Calculated properties

rock-salt ClLi [Fm-3m], at p = 12 GPa
functional: CHGNet 0.3.0+D3(BJ) (machine-learned potential)
volume: 13.1 Å^3/atom
observed: ClLi (Fm-3m) at ambient pressure: volume 17.00 Å³/atom (diffraction)

Hg2Mn3O8 [C2/m]
functional: r²SCAN
largest local spin magnetic moment μ_spin: 2.868 μB

NiPS3 [C2/m], +3% uniaxial strain along [100]
functional: LDA
remark: not the ground state
density of electronic states g(E) within roughly 0.2 eV on either side of the Fermi level: 0.667 states/eV per atom
largest local spin magnetic moment μ_spin: 0.000 μB
observed: unstrained NiPS3 (monoclinic layered honeycomb, C2/m): ordered moment 1.05 μB (for Ni, quoted from earlier experiment)

MoS6W2, nanosheet, uniaxial strain of +2.4% parallel to the shortest primitive vector
functional: GFN1-xTB (tight binding)
theoretical band-gap energy: 1.63 eV

ordered HfSSe0.5Te0.5 [P3m1]
functional: vdW-DF
theoretical band-gap energy: 0.00 eV

ordered AlAs0.25Sb0.75 [P-43m]
functional: PBE+D3(BJ)
theoretical direct band gap: 0.946 eV

MoSSe [P3m1]
functional: rev-vdW-DF2
volume: 18.9 Å^3/atom

MgCd2ZnO4 [P3m1], -3% biaxial strain in the (0001) plane
functional: GGA-PBEsol
lattice parameter along the a axis: 3.294 angstrom
unit-cell edge length c: 11.53 angstrom
D_calc: 5.801 g/cc
⟨d_NN⟩: 2.030 angstrom
shortest O–neighbor distance in the first coordination shell: 1.930 angstrom
maximum distance from O to its first-shell neighbors: 2.186 angstrom

Co3Ir [Pm-3m]
functional: GGA-PBEsol
remark: doubtful; without LO-TO splitting
ω_max(Γ): 220 cm-1

macedonite (O3PbTi)
functional: GGA-PBE
remark: doubtful: it relaxed to a cell whose proportions differ from the given one's by over 8%
CBM effective mass: 0.96 m_e

Mo2ReS8W [Cm], uniaxially strained by -4.5% along [010]
functional: r²SCAN+D3(BJ)
volume: 17.4 Å^3/atom

S4SnW [P3m1]
functional: r²SCAN+rVV10
density of electronic states g(E) within roughly 0.2 eV on either side of the Fermi level: 0.215 states/eV per atom

AsGa2N [P3m1]
functional: r²SCAN
D_calc: 5.676 g/cc
⟨d_NN⟩: 2.116 angstrom
lattice parameter along the a axis: 3.603 angstrom
unit-cell edge length c: 11.89 angstrom
avg. NN distance at the As site (4 neighbors): 2.357 angstrom

face-centered cubic Au
functional: RPBE
volume: 18.5 Å^3/atom
observed: volume 16.96 Å³/atom (diffraction)

CNNbZr [R3m], -1% biaxial strain parallel to (0001)
functional: MS2
density of electronic states g(E) within roughly 0.2 eV on either side of the Fermi level: 0.315 states/eV per atom
mean magnitude of the group velocity on the Fermi surface: 6.936 10⁵ m/s

GeNiPtSi [Pmc21], uniaxially strained by +3% along [001]
functional: GGA-PBE
volume: 14.8 Å^3/atom